| crystal | symmetry | case | method | result | expt. |
|---|---|---|---|---|---|
| orthorhombic Cd2TeS | Pmc21 | - | r2SCAN | bulk elastic modulus 48 GPa | - |
| triclinic BAs3N | P1 | - | HSE06 | computed smallest direct band-gap energy Eg,dir 2.05 eV; computed Eg^SOC 2.01 eV | - |
| monoclinic ZnTiN2 (zinc titanium nitride) | Cc | - | HSE06 | computed smallest direct band-gap energy Eg,dir 3.20 eV | - |
| tetragonal Ba2Ag6As5 | I4/mmm | (105)-oriented surface | r2SCAN | surface energy σ 0.6 J m⁻² | - |
| monoclinic BiAuO2 | C2/c | - | HSE06 | V/N 20 Å³ per atom | - |
| tetragonal Rb2ZnSiO4 | I-4 | - | r2SCAN+rVV10 | V/N 15 Å³ per atom | - |
| tetragonal HfNbC2 | P4/mmm | - | r2SCAN | V/N 12 Å³ per atom | - |
| hexagonal TiNi3 | P63/mmc | - | r2SCAN | ΔHf -0.5 eV/atom | TiNi3 (DO24, P63/mmc): formation enthalpy -140 kJ/mol |
| Sr(NO3)2 | Pa-3 | - | r2SCAN | V/N 13 Å³ per atom | volume 13.09 Å³/atom (diffraction) |
| tetragonal Ti2NbAl | I4/mmm | (001)-oriented surface | r2SCAN | surface energy σ 2.0 J m⁻² | - |
| hexagonal TaWN2 | P-6m2 | - | r2SCAN | calculated density 15.58 g/cm³; decomposition energy ΔEd (compound minus competing phases) 209 meV atom⁻¹; E_coh 7.10 eV/atom; electronic density of states at the Fermi level N(EF) 0.41 per eV per atom | - |
| alpha-BaAl2Ge2 | - | (001)-oriented surface | r2SCAN | r2SCAN energy change on adsorption of NH3 without dissociation -0.68 eV | - |